DFT (PBE) predicts that monoclinic Hf4AuCuAl6 in C2/m, #12 has an average DOS within approximately ±0.4 eV of the Fermi level of 0.642 states/eV per atom.
DFT-LDA predicts that VMoS2Te2 in P-6m2 (on the lattice of WMoS2Te2) has a magnetic moment of 0.00 μB per atom.
DFT (PBE) predicts that orthorhombic NaLaZr2O6 in Pmma, #51 (+3.6% biaxial strain parallel to (010)) has an electron effective mass m* of 0.80 m_0.
MACE-MPA-0 (machine-learned potential) predicts that B2 GaRu in Pm-3m has a bulk modulus K of 189 GPa.
DFT-LDA predicts that an ultrathin sheet of ZrSSe has an ionization potential of 5.97 eV.
LAK predicts that an ultrathin sheet of BiSb5Se9 (uniaxial strain of +2.4% in the sheet plane, transverse to the shortest primitive vector) has an electron effective mass m* of 0.15 m_0.
rev-vdW-DF2 gives hexagonal NbSbBr in P-6m2, #187 (+1% biaxial strain parallel to (0001)) a unit-cell edge length a of 3.334 angstrom, a unit-cell edge length c of 14.85 angstrom, a crystal density of 6.843 g/cm³, a mean NN distance of 2.792 angstrom, a min. Br–1NN distance of 2.685 angstrom and a largest Br–ligand distance in the first coordination shell of 2.685 angstrom.
LAK predicts that cubic LiMg2Tl in Fm-3m, #225 has an average DOS within approximately ±0.2 eV of the Fermi level of 0.252 states/eV per atom and a mean Fermi velocity ⟨v_F⟩ of 7.526 10⁵ m/s.
DFT (PBE) gives monoclinic CdZnW2O8 in P2, #3 (+1.6% biaxial strain parallel to (100)) an E_strain of 3.541 meV atom⁻¹ and a mean in-plane stress (negative in compression) of 2.848 GPa.
DFT (PBEsol) gives rhombohedral LuSeF in R-3m, #166 a crystal density of 7.707 g/cm³, a mean NN distance of 2.533 angstrom, a unit-cell edge length a of 3.946 angstrom, a unit-cell edge length c of 26.16 angstrom and a mean distance d_avg of the 4 nearest atoms from the Se site of 2.771 angstrom.
PET-MAD-S 1.6 (machine-learned potential) predicts that tetragonal LuAgSSe in I4_1md, #109 has a ΔH_f of -1.44 eV atom⁻¹.
In the lab, unstrained HfS2 (1T, P-3m1) shows a highest zone-centre phonon of 337.4 cm⁻¹ (single crystal, 300 K, Raman scattering). PBE+D3(BJ) gives 1T-hafnium(IV) sulfide in P-3m1, #164 (applied [1-100]–[0001] shear of +2.25%) (remark: without LO-TO splitting) a highest-frequency Γ mode without LO–TO splitting of 333 1/cm.